{"formula": "W3MoGeSi7", "sg": "Pmm2", "case": "+1.5% shear strain between [001] and [010]", "xc": "PET-MAD-S 1.6 (machine-learned potential)", "strain energy per atom [meV per atom]": 1.618, "τ_shear [GPa]": 2.594}
{"formula": "PdFeCo3Ni3", "sg": "P4mm", "xc": "PBEsol", "density [g/cm³]": 9.640, "average distance from each atom to its closest neighbor [Å]": 2.471, "cell length a [Å]": 3.551, "c-axis length [Å]": 7.039, "average Pd-site bond length (12 nearest neighbors) [Å]": 2.529}
{"formula": "Co3PdSi4", "sg": "R3", "case": "at 4 GPa", "xc": "LDA", "computed VBM–CBM gap [eV]": 0.00}
{"formula": "BaAl2ZrO6", "sg": "P4/mmm", "xc": "SevenNet-l3i5 (machine-learned potential)", "bulk modulus K [GPa]": 186}
{"formula": "AgCuCoSn", "sg": "F-43m", "case": "at 10 GPa", "xc": "PBEsol", "density of states within about 0.2 eV of the Fermi energy [states/eV per atom]": 0.684, "average vF [10⁵ m/s]": 4.850, "spin polarisation near the Fermi level [%]": -13.89}
{"formula": "MoW2", "sg": "Fmmm", "xc": "EAM (force field)", "V/N [Å3/atom]": 15.8}
{"formula": "disodium peroxide (NaO)", "sg": "Immm", "xc": "HSE06@PBE", "computed VBM–CBM gap [eV]": 3.84}
{"formula": "W2Zr2SeTe7", "sg": "Pm", "case": "on the lattice of W2Mo2SeTe7", "xc": "rev-vdW-DF2", "density of states within about 0.4 eV of the Fermi energy [states/eV per atom]": 0.719}
{"formula": "CsAgO", "sg": "I4/mmm", "case": "at 6 GPa", "xc": "PBEsol", "cell length a [Å]": 9.485, "c-axis length [Å]": 5.828, "density [g/cm³]": 6.505, "average distance from each atom to its closest neighbor [Å]": 2.267, "smallest first-neighbour distance of cesium [Å]": 2.774, "largest Cs–ligand distance in the first coordination shell [Å]": 2.917, "measured": "CsAgO (I4/mmm) at ambient pressure: a = 10.243, c = 6.168 Å (diffraction); CsAgO (KAgO type, I-4) at ambient pressure: density = 5.26 g/cm³ (X-ray density)"}
{"formula": "Li2SnN2", "sg": "P-3m1", "case": "+1% uniaxial strain along [0001]", "xc": "HSE06@PBE", "computed minimum direct band gap [eV]": 3.290}
{"formula": "Hg4S2SeTe", "sg": "P3m1", "case": "-1% biaxial strain in the (11-20) plane", "xc": "PET-OMat-S (machine-learned potential)", "V/N [Å3/atom]": 30.1}
{"formula": "Ga7P6As", "sg": "R3m", "xc": "PBE", "electron band mass [m_0]": 0.09}
{"formula": "HfZrN2", "sg": "P4/nmm", "case": "-3.6% biaxial strain in the (110) plane", "xc": "PBEsol", "V/N [Å3/atom]": 10.9}
{"formula": "CoRu3AgCd3", "sg": "P4mm", "xc": "PET-OMat-S (machine-learned potential)", "remark": "without LO-TO splitting", "ω_max(Γ) [cm^-1]": 206}
{"formula": "PbTaSbO6", "sg": "F-43m", "xc": "HSE03", "computed VBM–CBM gap [eV]": 4.21}
{"formula": "ZrGe3Si2N8", "sg": "C2", "case": "-3% biaxial strain in the (001) plane", "xc": "PBEsol", "largest Zr–ligand distance in the first coordination shell [Å]": 2.041, "strain perpendicular to the (001) plane [%]": 1.755}
{"formula": "BiLiOS", "sg": "P4/nmm", "xc": "PBE+D3(BJ)", "computed VBM–CBM gap [eV]": 1.59}
{"formula": "fct iron platinum", "xc": "PET-OMat-S (machine-learned potential)", "ΔEf [eV atom⁻¹]": -0.23, "measured": "formation enthalpy = -45.9 kJ/mol (give or take 0.02)"}
{"formula": "MnFePt", "sg": "P3m1", "xc": "PBE", "remark": "not the ground state", "density of states within about 0.2 eV of the Fermi energy [states/eV per atom]": 0.737, "average vF [10⁵ m/s]": 3.941, "spin polarisation near the Fermi level [%]": -36.31, "max. atomic spin moment ms [μ_B]": 3.660}
{"formula": "In5GaSbAs5", "sg": "Cm", "xc": "PBEsol", "V/N [Å3/atom]": 28.3}
{"formula": "CdI2-type hafnium(IV) sulfide", "case": "+2.25% shear strain between [1-100] and [0001]", "xc": "GW (G₀W₀@PBE)", "computed VBM–CBM gap [eV]": 1.78, "measured": "unstrained HfS2 (CdI2-type layered hexagonal, P-3m1): band gap = 2.01 eV (single crystal, 300 K, optical absorption)"}
{"formula": "Zn4SSe3", "sg": "Cc", "xc": "PBE+D3(BJ)", "computed VBM–CBM gap [eV]": 1.43}
{"formula": "CdZn3S4", "sg": "P3m1", "case": "+2.4% uniaxial strain along [1-100]", "xc": "r²SCAN", "computed VBM–CBM gap [eV]": 2.03, "measured": "Cd0.25Zn0.75S (alloy, P63mc): band gap = 3.2 eV (film, optical absorption)"}
{"formula": "CsHgBr3", "sg": "Pm-3m", "case": "at 0.5 GPa", "xc": "PBE+D3", "density of states within about 0.2 eV of the Fermi energy [states/eV per atom]": 0.142}